[HSE] potassium titanium tungsten phosphide (K4TiWP4) (I222, orthorhombic): computed band gap = 0.9 eV
[HSE06 with spin-orbit coupling] Cu3AsS4 (Pmn21): computed band gap = 0.9 eV; vs experiment: band gap = 1.36 eV
[r²SCAN] CaAlB4 (Cmmm): computed band gap = 0.0 eV
[HSE] Br3Cl (Pma2): computed band gap = 2.8 eV